Calculated properties

Q: What does r2SCAN meta-GGA give for the (001) surface of Ta$_3$Zn$_2$N [P4$_1$32] (3.5 Å film)?
A: The surface energy per unit area is 2.9 J/m^2.

Task: estimate the r2SCAN+D3(BJ) result for a Ga$_{P}$ (q = 0) center in Ga$_3$NP$_2$ [Imm2] (30-atom cell, from the pure elements).
Answer: E$_{form}$ 2.7 eV

Task: estimate the r2SCAN meta-GGA result for the (10-10) surface of NiCuSb$_2$ [P-3m1] (3.5 Å film).
Answer: surface energy per unit area 0.6 J/m^2

Task: estimate the N12-SX result for I substituting for Br (next to 2 Lu) in a sheet of LuScS2Br2 (1 in 12) (remark: doubtful).
Answer: VBM depth below vacuum 7.3 eV

Q: What does r2SCAN meta-GGA give for a P$_{C}$ center (next to 6 V) in NbVC [P3m1] (1 in 12)?
A: The density of states N(E) averaged over approximately E$_F$ ± 0.4 eV is 0.557 states/eV per atom.

Task: estimate the HSE06 hybrid DFT result for the (100) surface of Ag$_5$Al$_3$ [C2/m] (4.6 Å film).
Answer: calculated E$_{gap}$ 0.0 eV

Q: What does r2SCAN meta-GGA give for a Ca$_{Mg}$ center (site 2 of 3) in Mg$_5$Zn$_3$O$_8$ [P2/m] (1 in 10) (remark: doubtful)?
A: The ΔE$_{sub}$ is 0.3 eV.

Q: What does DFT (PBEsol) give for a Bi$_{Y}$ center (next to 5 P and 1 Se) in Y$_4$P$_3$Se [I4/mmm] (1 in 16)?
A: The density of states N(E) averaged over approximately E$_F$ ± 0.4 eV is 0.213 states/eV per atom.

Task: estimate the r2SCAN meta-GGA result for the (110) surface of Heusler TiCo$_2$Ge (4.1 Å film) (remark: doubtful).
Answer: surface energy per unit area 2.1 J/m^2

Task: estimate the r2SCAN meta-GGA result for La$_2$AgSi$_3$ [Fmmm].
Answer: lattice parameter along the a axis 8.412 angstrom, unit cell dimension b 8.899 angstrom and lattice parameter c 14.52 angstrom

Q: What does r2SCAN+D3(BJ) give for a V$_{S}$ (q = 0) center (site 1 of 3) in a sheet of Pt$_2$S$_3$Se (36-atom cell) (remark: doubtful)?
A: The EA is 5.0 eV.

Task: estimate the TM result for a Bi$_{In}$ center (site 1 of 2) in In$_3$Te$_4$ [R-3m] (1 in 12) (remark: doubtful: it includes the strain energy of another functional's geometry).
Answer: ΔE$_{sub}$ 0.5 eV

Measurements on LaCoPO (P4/nmm) find an ordered moment of 0.295 μB (powder, for Co, dc magnetisation in the ferromagnetic phase).
Q: What does DFT-LDA give for LaCoPO [P4/nmm]?
A: The density of states N(E) averaged over approximately E$_F$ ± 0.2 eV is 0.421 states/eV per atom, the spin polarization near the Fermi level is -5.77 % and the maximum atom-resolved spin moment is 0.479 μ_B.

Task: estimate the rev-vdW-DF2 result for the (100) surface of LaScP [I4/mmm] (4.2 Å film) (remark: doubtful: it includes the strain energy of another functional's geometry).
Answer: surface energy per unit area 1.1 J/m^2

Task: estimate the r2SCAN meta-GGA result for the (110) surface of W$_2$Rh$_3$Zn [P4/mmm] (7.8 Å film).
Answer: surface energy per unit area 2.8 J/m^2

Q: What does r2SCAN+D3(BJ) give for a Zr$_{i}$ (q = 0) center in ZrTi$_4$S$_{10}$ [P-3m1] (45-atom cell) (remark: doubtful: the cell, or its vacuum, may be too small for this result)?
A: The maximum host-atom displacement is 1.012 angstrom.

Task: estimate the DFT-LDA result for a Ru$_{Co}$ center in BaCoGa$_6$ [P4/mmm] (1 in 4).
Answer: density of states N(E) averaged over approximately E$_F$ ± 0.4 eV 0.501 states/eV per atom

Q: What does HSE06 hybrid DFT give for the (010) surface of MgSbSe$_2$Br [C2/m] (7.9 Å film)?
A: The calculated E$_{gap}$ is 2.5 eV.

Q: What does SevenNet-l3i5 (machine-learned potential) give for the (001) surface of scheelite-type CaMoO$_4$ (8.5 Å film)?
A: The surface energy per unit area is 0.4 J/m^2.

Q: What does HSEsol+SOC give for the (100) surface of HfRhPtIn [I-4m2] (4.2 Å film)?
A: The workfunction is 4.2 eV.

Task: estimate the r2SCAN meta-GGA result for a W$_{Al}$ center in MgAl$_2$O$_4$ [Cmcm] (1 in 12).
Answer: cell spin magnetic moment 3 μ_B and maximum atom-resolved spin moment 1.600 μ_B

Task: estimate the DFT (PBEsol) result for the (100) surface of Pd$_8$CuIn$_2$ [C2/m] (20.0 Å film).
Answer: density of states N(E) averaged over approximately E$_F$ ± 0.2 eV 0.594 states/eV per atom

Task: estimate the DFT (PBEsol) result for the (010) surface of Hf$_5$Zr$_2$N$_2$ [C2/m] (4.4 Å film).
Answer: density of states N(E) averaged over approximately E$_F$ ± 0.2 eV 0.617 states/eV per atom

Task: estimate the PBEsol+DMFT result for a (100)-cut slab of Y$_2$RhNiAl (about 8 Å thick (on the ordered crystal's own axes)).
Answer: largest paramagnetic-state d-shell local moment at long times 0.058 μ_B, instantaneous d-shell moment (maximum over sites) 1.171 μ_B and quasiparticle mass enhancement 1.074

Q: What does HSE12s give for the (100) surface of HfAu$_4$Ga [Cmmm] (9.8 Å film)?
A: The calculated E$_{gap}$ is 0.0 eV.

Q: What does r2SCAN+D3(BJ) give for a free-standing 2D crystal of Mo$_2$S$_2$SeTe [Pm] (1 layer)?
A: The calculated E$_{gap}$ is 1.5 eV.

Q: What does SCAN+rVV10 give for a V$_{Al}$ (q = 0) center (site 2 of 4) in TiAl$_7$ [C2/m] (32-atom cell)?
A: The density of states N(E) averaged over approximately E$_F$ ± 0.4 eV is 0.483 states/eV per atom.

Measurements on undoped Ag2ZnSiS4 (Pc) find an optical gap of 3.28 eV.
Q: What does r2SCAN meta-GGA give for a Pb$_{Ag}$ center (site 1 of 2) in Ag$_2$ZnSiS$_4$ [Pc] (1 in 8)?
A: The calculated maximum gap around the Fermi energy is 2.264 eV and the calculated energy gap between occupied and unoccupied states is 0.000 eV.

Task: estimate the r2SCAN meta-GGA result for the (110) surface of Sc5Ni4Zn [P4/mmm] (6.7 Å film).
Answer: average distance from each atom to its closest neighbor 2.642 angstrom, geometric slab thickness excluding atomic radii 4.625 angstrom and smallest interatomic separation 2.506 angstrom

Q: What does r2SCAN meta-GGA give for the (100) surface of D022 MoNi$_3$ [I4/mmm] (5.3 Å film)?
A: The surface energy per unit area is 2.9 J/m^2.

Q: What does MACE-MPA-0 (machine-learned potential) give for NaLiV2Se3S [C2/m]?
A: The E$_{mix}$ (ref. NaLiV$_2$S$_4$ and NaLiV$_2$Se$_4$, both P-3m1) is 11.28 meV atom⁻¹.

Task: estimate the HSE06 hybrid DFT result for Na$_2$AgAsS$_4$ [I-4].
Answer: lattice parameter along the a axis 7.109 angstrom, lattice parameter c 7.432 angstrom, ρ 3.157 g/cm3, average distance from each atom to its closest neighbor 2.409 angstrom and smallest interatomic separation 2.168 angstrom